DFT results

formula & space group & system & measured & functional & remark & result \\
\hline
H2V2O5 (100) & #12 & d_slab = 11.9 Å & - & r2SCAN & - & distance between the film's outermost nuclei 10.49 Å; shortest distance between two atoms 0.997 Å \\
Y3Cu7Zn2 & #12 & Sc substituting for Y (16-fold site), site fraction 1/9 & - & PET-OMat-S (machine-learned potential) & - & substitution energy -0.02 eV \\
Zr2TiSe6 & #162 & two-dimensional crystal, 1 ML & - & rev-vdW-DF2 & - & ionization energy 5.58 eV \\
NaCl & - & - & volume = 22.43 Å³/atom (diffraction) & PBEsol & - & volume 21.8 Å³ per atom \\
TaMn4Al3 (110) & #123 & d_slab = 8.5 Å & - & HSE06 & - & work function 4.48 eV \\
Cu2ZnSnS4 & #82 & - & - & DD-r2SCANH & - & calculated widest gap near the Fermi level 1.194 eV; calculated gap between filled and empty levels 1.194 eV \\
VMo4GeSi2 & I4/mcm & (101) surface, 10.8 Å film & - & r2SCAN & - & density of states within about 0.2 eV of the Fermi level 0.749 states/eV per atom \\
HfMnIrRh (110) & #216 & d_slab = 8.9 Å & - & HSE06 & - & density of states within about 0.2 eV of the Fermi level 0.382 states/eV per atom; spin polarisation near the Fermi level -17.01 %; largest spin moment on one atom 4.407 μB \\
Ti4CoAl3 (010) & #8 & d_slab = 6.0 Å & - & r2SCAN & - & surface energy 1.88 J/m² \\
CaMg5Sn6 & - & (010) slab, ~14 Å thick ({110} of the parent tetragonal lattice), outermost Mg replaced by Zn & - & WC & doubtful & density of states within about 0.2 eV of the Fermi level 0.415 states/eV per atom \\
MgCd2Cl6 & C2/m & sheet, 1 layer & - & r2SCAN+D3(BJ) & - & electron affinity 3.42 eV \\
ScVCr2O6 & #146 & Zn substituting for Cr (site 1 of 2), site fraction 1/8 & - & PBEsol & doubtful & substitution energy 0.92 eV \\
MgLa2 (001) & #63 & d_slab = 5.7 Å & - & SCAN+rVV10 & doubtful: the cells may differ in a second way, such as a distortion that only some of them made, so their differences needn't come from the stated change & density of states within about 0.2 eV of the Fermi level 1.257 states/eV per atom \\
Pb2CdS3 (100) & #44 & d_slab = 6.3 Å & - & rev-vdW-DF2 & doubtful: it includes the strain energy of another functional's geometry & surface energy 0.71 J/m² \\
Ga2S3 & - & Co substituting for Ga (6-fold site) in a sheet, site fraction 1/16 & - & PBEsol & doubtful & ionization energy 6.42 eV \\
Sc3GaAl2N6 & P-3m1 & neutral Al-on-Ga antisite, 48-atom cell, from the pure elements & - & SevenNet-0 (machine-learned potential) & - & formation energy -2.32 eV \\